Computed values

r²SCAN predicts that theta-copper dialuminide (I4/mcm) has a bulk modulus B_0 of 114 GPa. When it is measured, the bulk modulus is 117 GPa (powder, equation of state fit).
r²SCAN gives HfTa3C4 (R-3m) a bulk modulus B_0 of 316 GPa.
r2SCAN+rVV10 gives Sc3ZrO (P4/mmm) a bulk modulus B_0 of 86 GPa.
r²SCAN gives ThMn2Co3 (P6/mmm) a bulk modulus B_0 of 128 GPa.
r2SCAN+rVV10 gives AuTh4Se3 (I4/mmm) a bulk modulus B_0 of 105 GPa.
r²SCAN predicts that RbCu2VS4 (Ama2) has a bulk modulus B_0 of 25 GPa.
r2SCAN+rVV10 gives Ti3C2S (P63/mmc) a bulk modulus B_0 of 212 GPa.
r²SCAN predicts that Cu2InS3 (Fdd2) has a bulk modulus B_0 of 78 GPa.
r²SCAN predicts that NaYIrO4 (Amm2) has a bulk modulus B_0 of 133 GPa.
r2SCAN+rVV10 predicts that CaMgBi (I4/mmm) has a bulk modulus B_0 of 43 GPa.
r2SCAN+rVV10 predicts that GeSi3Te4 (R3m) has a bulk modulus B_0 of 40 GPa.
r²SCAN gives Pd5B2 (C2/c) a bulk modulus B_0 of 198 GPa.
r2SCAN+rVV10 predicts that ZnIn3AsSe4 (P1) has a bulk modulus B_0 of 37 GPa.
r²SCAN gives Hf2ZrN (Cmmm) a bulk modulus B_0 of 143 GPa.
r²SCAN predicts that Sm2ReO5 (P4/n) has a bulk modulus B_0 of 147 GPa.
r²SCAN predicts that HfNi4P2 (P42/mnm) has a bulk modulus B_0 of 216 GPa.
DFT-LDA gives Ti6IrGa (Pm-3) a bulk modulus B_0 of 159 GPa.
r²SCAN gives Fe2Co5Si (Pbam) a bulk modulus B_0 of 200 GPa.
r²SCAN gives Pt2Mo-type MoNi2 (Immm) a bulk modulus B_0 of 257 GPa.
r²SCAN gives strontium orthovanadate (R-3m) a bulk modulus B_0 of 91 GPa.
GGA-PBEsol gives La2CdGe3 (Pnma) a bulk modulus B_0 of 70 GPa.
r²SCAN predicts that ZrSn2O6 (P-31m) has a bulk modulus B_0 of 202 GPa.
r²SCAN predicts that BaCr2O4 (Pmmn) has a bulk modulus B_0 of 129 GPa.
r²SCAN gives Na5Au10Ga16 (P63/m) a bulk modulus B_0 of 71 GPa.